Calculated properties

- IrSbP (P21/c): r2SCAN meta-GGA mean atomic volume 19 Å³ per atom
- orthorhombic CH$_{4}$N$_{2}$S (thiourea) (P2$_{1}$2$_{1}$2), at a pressure of 0.5 GPa: r2SCAN+D3(BJ) mean atomic volume 10 Å³ per atom
- C15 yttrium dialuminide: MACE-MPA-0 (machine-learned potential) mean atomic volume 20 Å³ per atom
- monoclinic Ba$_{4}$Sr$_{3}$MgSi$_{4}$ (Pm): DFT (PBEsol) mean atomic volume 33 Å³ per atom
- Zr4C2TeSe (P-6m2): HSE06 hybrid DFT mean atomic volume 17 Å³ per atom
- trigonal BaYCu$_{2}$Pb$_{2}$ (P$\bar{3}$m1): DFT (PBEsol) mean atomic volume 25 Å³ per atom
- monoclinic Cd$_{3}$S$_{2}$Te (Cm), Imm2 configuration: r2SCAN meta-GGA mean atomic volume 28 Å³ per atom
- triclinic BaSrCuAsO (P$\bar{1}$): DFT (PBEsol) mean atomic volume 22 Å³ per atom
- tetragonal Ta$_{6}$WPd (I4/mmm): AM05 mean atomic volume 17 Å³ per atom
- monoclinic BiS$_{2}$ (bismuth disulfide) (C2/m), at a pressure of 4 GPa: DFT (PBEsol) mean atomic volume 21 Å³ per atom
- tetragonal Mn$_{2}$RuGaN (P4/mmm): DFT (PBEsol) mean atomic volume 11 Å³ per atom
- monoclinic TaTi$_{3}$P$_{4}$ (C2), at a pressure of 4 GPa: r2SCAN meta-GGA mean atomic volume 15 Å³ per atom
- trigonal InAl$_{5}$P$_{2}$As$_{4}$ (P3m1), ε$_{biax}$ = -1% in the (0001) plane: GFN1-xTB (tight binding) mean atomic volume 22 Å³ per atom
- Ni2AgCu2Al5 (C2/m), +2.4% biaxial strain in the (010) plane: EAM (force field) (remark: doubtful: it relaxed to a cell whose proportions differ from the given one's by over 8%) mean atomic volume 16 Å³ per atom
- cubic Mg$_{4}$SiGeO$_{8}$ (F$\bar{4}$3m): r2SCAN meta-GGA mean atomic volume 10 Å³ per atom
- Lu3SnC (Pm-3m): PET-OMat-S (machine-learned potential) mean atomic volume 21 Å³ per atom
- hexagonal MnIn$_{2}$Al$_{6}$ (P$\bar{6}$2c): r2SCAN meta-GGA mean atomic volume 18 Å³ per atom
- monoclinic Fe$_{2}$As$_{2}$O$_{7}$ (C2/m): PBE+U mean atomic volume 13 Å³ per atom
- rhombohedral GeBi$_{2}$Se$_{2}$Te$_{2}$ (R$\bar{3}$m): MS-B86bl mean atomic volume 28 Å³ per atom
- tetragonal FeHf$_{2}$Si$_{2}$ (P4/mbm): DFT (PBEsol) mean atomic volume 15 Å³ per atom
- YB6 (Pm-3m), -1% biaxial strain in the (110) plane: DFT (PBEsol) mean atomic volume 10 Å³ per atom
- orthorhombic HgWO$_{4}$ (mercury(II) tungstate) (Cmcm): r2SCAN meta-GGA mean atomic volume 14 Å³ per atom [measured: HgWO4 (C2/c): volume 13.47 Å³/atom (295 K, diffraction)]
- rhombohedral Cu$_{2}$MoCl$_{6}$ (R$\bar{3}$), ε$_{biax}$ = -1.5% in the (0001) plane: rev-vdW-DF2 mean atomic volume 21 Å³ per atom
- W2Co3Ni3 (R32), +0.75% biaxial strain in the (0001) plane: EAM (force field) mean atomic volume 13 Å³ per atom